Computed values

GaAlPAs (R3m) by LDA -> volume 21.0 Å³/atom
Co2FeSi (Fm-3m) by PBE -> volume 11.2 Å³/atom
Mg2HgIn2Pb (Pm) by MACE-MPA-0 (machine-learned potential) -> volume 25.4 Å³/atom
BaPbTi2O6 (Pmm2), -1.5% biaxial strain in the (100) plane by PBE -> volume 13.7 Å³/atom
AuGeLi2 (F-43m, #216) by PBEsol -> volume 14.7 Å³/atom; vs experimental value: volume 14.68 Å³/atom (diffraction)
CuSn4 (Ccce, #68), (001) in-plane biaxial strain of +1% by CHGNet 0.3.0 (machine-learned potential) -> volume 24.9 Å³/atom
Al5SbAs4 (R3m) by MACE-MPA-0 (machine-learned potential) -> volume 24.4 Å³/atom
Cd2SSe (Cm), Cm order with 56% unlike pairs by revPBE+D3(BJ) -> volume 26.7 Å³/atom
CdHg3Se4 (P-43m) by PBEsol -> volume 28.8 Å³/atom
wurtzite GaAs (P63mc) by PBE+D3 -> volume 23.6 Å³/atom; vs experimental value: GaAs (F-43m): volume 22.59 Å³/atom (diffraction)
ordered In0.6Al0.4P (Imm2, #44) by r2SCAN -> volume 23.5 Å³/atom
Cs2LiSbI6 (Fm-3m) by r2SCAN -> volume 43.3 Å³/atom
S3SeWZr (P3m1, #156), P = 6 GPa by GFN1-xTB (tight binding) -> volume 17.8 Å³/atom
L12 Pt3In (Pm-3m) by rSCAN -> volume 16.2 Å³/atom; vs experimental value: volume 15.86 Å³/atom (diffraction)
rock-salt strontium sulphide by PBEsol -> volume 26.7 Å³/atom; vs experimental value: volume 27.27 Å³/atom (diffraction)
NbO8Ru3 (Cmmm, #65), uniaxially strained by -3% along [100] by GFN1-xTB (tight binding) (remark: doubtful: it relaxed to a cell whose proportions differ from the given one's by over 8%) -> volume 10.5 Å³/atom
HfNb2O8Zr (Amm2, #38), (001) in-plane biaxial strain of -1% by PBEsol -> volume 10.4 Å³/atom
SiV (Fm-3m, #225) by PBEsol -> volume 14.2 Å³/atom
Ga2PAs (P3m1), P3m1 order with 33% unlike pairs by LDA -> volume 21.2 Å³/atom
ordered Mg0.4Zn0.6O (R-3m, #166), P = 3 GPa by LDA -> volume 9.1 Å³/atom
CdSe4Y2 (P3m1, #156) by PBEsol -> volume 32.7 Å³/atom
Nb2Pd3Se8 (Pbam, #55), uniaxially strained by -2.4% along [100] by PBEsol -> volume 21.6 Å³/atom
Mg2Te3O8 (C2/c) by MACE-MPA-0 (machine-learned potential) -> volume 15.2 Å³/atom
NaCl-type tin monoselenide, uniaxially strained by -1.5% along [001] by PBEsol -> volume 25.8 Å³/atom; vs experimental value: unstrained SnSe (Fm-3m): volume 27.27 Å³/atom (diffraction)
Ba2O6PbTi (P4/mmm, #123), P = 8 GPa by CHGNet 0.3.0 (machine-learned potential) -> volume 13.9 Å³/atom
Al2GaO6Y (Pm, #6) by PBEsol -> volume 11.2 Å³/atom
Ba2FeNbO6 (Amm2), -0.8% biaxial strain in the (001) plane by SevenNet-0 (machine-learned potential) -> volume 13.9 Å³/atom
ordered Sn0.375Ge0.625 (Pm, #6) by r2SCAN -> volume 27.5 Å³/atom
tausonite (STO) by vdW-DF-cx -> volume 11.9 Å³/atom; vs experimental value: volume 11.91 Å³/atom (diffraction)
B2CaO6Pt (R-3, #148) by PET-OMat-S (machine-learned potential) -> volume 11.0 Å³/atom
Al2As3Ga (P3m1, #156) by PBEsol -> volume 22.9 Å³/atom
AlGaNP (P3m1, #156), (0001) in-plane biaxial strain of -0.8% by r2SCAN -> volume 15.1 Å³/atom